We ran GFN1-xTB (tight binding) on GeBi<sub>2</sub>SeTe<sub>3</sub> (space group R3m) ((11-20) plane strained biaxially by +1.2%) and found that its volume per atom is 28 Å3/atom.
When ordered Mg<sub>0.5</sub>Zn<sub>0.5</sub>O (space group P4/nmm) ((001) plane strained biaxially by -3%) is calculated with PET-OMat-S (machine-learned potential), the volume per atom is 10 Å3/atom.
When SrSb<sub>2</sub>SnO<sub>6</sub> (space group R3) (uniaxial strain ∥ [0001]: +4.5%) is calculated with r²SCAN (remark: doubtful), the volume per atom is 19 Å3/atom.
We ran GGA-PBEsol on L12 TiIr<sub>3</sub> and found that its volume per atom is 14 Å3/atom. As measured, it has a volume of 14.36 Å³/atom (diffraction).
We ran HSE on Y<sub>3</sub>CoZn<sub>2</sub> (space group P4/mmm) and found that its volume per atom is 22 Å3/atom.
When L21 ScCu<sub>2</sub>In ((001) plane strained biaxially by +2%) is calculated with GGA-PBEsol, the volume per atom is 16 Å3/atom. Experiment gives unstrained ScCu2In (Fm-3m) a volume of 16.09 Å³/atom (diffraction).
When ethenetetracarbonitrile (space group P2<sub>1</sub>/c) (pressure: 1.5 GPa) is calculated with rVV10, the volume per atom is 14 Å3/atom.
When ordered Zr<sub>0.25</sub>Ti<sub>0.75</sub>Si (space group Cm) (uniaxial strain ∥ [100]: -2%) is calculated with r²SCAN+D3(BJ), the volume per atom is 15 Å3/atom.
We ran r²SCAN on Ga4AlN4As (space group R3m) and found that its volume per atom is 13 Å3/atom.
When HgPb3Se3Te (space group R3m) is calculated with GFN1-xTB (tight binding), the volume per atom is 29 Å3/atom.
When Mg<sub>4</sub>ZrAg (space group P4/mmm) is calculated with HSE, the volume per atom is 21 Å3/atom.
When Ba<sub>2</sub>ZnCuP<sub>2</sub> (space group P-6m2) is calculated with HISS, the volume per atom is 24 Å3/atom.
We ran GGA-PBEsol on Y<sub>2</sub>RuNiZn (space group Imm2) ((001) plane strained biaxially by -2%) and found that its volume per atom is 18 Å3/atom.
We ran r²SCAN on Cs2AgI (space group R3m) and found that its volume per atom is 57 Å3/atom.
We ran LDA on ordered W<sub>1.5</sub>Mo<sub>1.5</sub>Al (space group R32) and found that its volume per atom is 15 Å3/atom.
We ran r²SCAN+SOC on TaWMo (space group Amm2) and found that its volume per atom is 16 Å3/atom.